Calculated properties

DFT (PBEsol) predicts that a sheet of GeSb2Se4 (remark: doubtful: the gap is so narrow that the bands may be crossed or inverted) has a calculated minimum direct band gap of 0.354 eV. DFT (PBE) predicts that LaNbO4 (space group P-4m2) has a mean atomic volume of 12.9 Å^3/atom. As measured, LaNbO4 (C2/c) has a volume of 13.85 Å³/atom (diffraction). PET-OMat-S+D3(BJ) (machine-learned potential) gives Ga4AlAs5 (space group Cm) a compression modulus of 68 GPa. LDA+U gives Pb2HfTiO6 (space group No. 123) (under 10 GPa pressure) a calculated energy gap of 1.93 eV. DFT (PBEsol) predicts that CsCl-type KBr (under 2 GPa pressure) has a unit cell dimension a of 3.820 angstrom, a D_calc of 3.546 g/cm³, a mean NN distance of 3.308 angstrom, a minimum first-shell distance around K of 3.308 angstrom, a distance from K to its farthest first-shell neighbor of 3.308 angstrom and a volumetric change of -8.363 %. When KBr (cubic, Fm-3m) at ambient pressure is measured, the density is 2.75 g/cm³ (specific gravity). PBE+D3(BJ) gives HfZrSi2O8 (space group No. 38) (under 1.5 GPa pressure) an electron effective mass of 0.38 m₀. DFT (PBEsol) gives 1T-PdTe2 (+1.2% equibiaxial strain in (0001)) (remark: without LO-TO splitting) a highest Γ-point phonon frequency of 180 cm⁻¹. HSE06@PBE gives GeSiO4 (space group C2) (-1.5% uniaxial strain along [001]) a calculated minimum direct band gap of 6.228 eV. DFT (PBEsol) predicts that Ruddlesden–Popper Sr4Ti3O10 has an electron effective mass of 0.60 m₀. DFT (PBEsol) predicts that LaScAl2O6 (space group No. 121) has a mean atomic volume of 10.1 Å^3/atom. LAK predicts that LuN (space group Fm-3m) has a mean atomic volume of 13.5 Å^3/atom. In experiments on it, the volume is 13.53 Å³/atom (diffraction). HSE06 hybrid DFT predicts that a sheet of Bi2S3 has a calculated energy gap of 2.20 eV. MACE-MPA-0 (machine-learned potential) predicts that SnNb2O6 (space group R3) has a lowest optical-branch frequency at the BZ center (negative for an imaginary mode) of -60.59 cm⁻¹. DFT (PBE) predicts that wurtzite GaSb (remark: without LO-TO splitting) has a highest Γ-point phonon frequency of 214 cm⁻¹. In experiments on GaSb (zinc blende, F-43m), the highest zone-centre phonon is 225.6 cm⁻¹ (Raman scattering). DFT-LDA gives As3Sb (space group No. 6) (under 1 GPa pressure) a mean atomic volume of 22.4 Å^3/atom. GFN1-xTB (tight binding) predicts that hexagonal-diamond Ge (+1.2% equibiaxial strain in (10-10)) (remark: without LO-TO splitting) has a highest Γ-point phonon frequency of 229 cm⁻¹. In the lab, unstrained Ge (4-layer polytype, P63/mmc) shows a highest zone-centre phonon of 299 cm⁻¹ (powder, Raman). DFT (PBEsol) predicts that HfSiO4 (space group No. 65) (under +1.5% shear between [010] and [100]) has a mean NN distance of 1.848 angstrom, a minimum first-shell distance around Si of 1.768 angstrom and a distance from Si to its farthest first-shell neighbor of 1.877 angstrom. LAK predicts that alpha-Sn (+0.5% equibiaxial strain in (001)) has a calculated energy gap of 0.00 eV. As measured, unstrained Sn (α (gray tin), Fd-3m) has a band gap of 0.0 eV (zero-gap). DFT (PBEsol) gives Ba3Mn2O8 (space group No. 166) (+1.5% [0001] uniaxial strain) a mean lateral strain ε_lat of -0.484 %. r2SCAN meta-GGA predicts that bcc Ni has a mean atomic volume of 10.5 Å^3/atom. In the lab, Ni (Fm-3m) shows a volume of 10.94 Å³/atom (diffraction). DFT (PBEsol) gives BaCaHf2O6 (space group No. 25) (remark: doubtful) an E_form of -3.43 eV/atom. EAM (force field) gives WCo2Cu (space group P3m1) a compression modulus of 125 GPa. PBE0@PBE gives a sheet of ZrSe2 an ionization potential of 6.27 eV. r2SCAN meta-GGA predicts that gamma-HMnO2 (space group No. 14) (under 8 GPa pressure) has a distance from H to its farthest first-shell neighbor of 1.030 angstrom and a volumetric change of -5.801 %.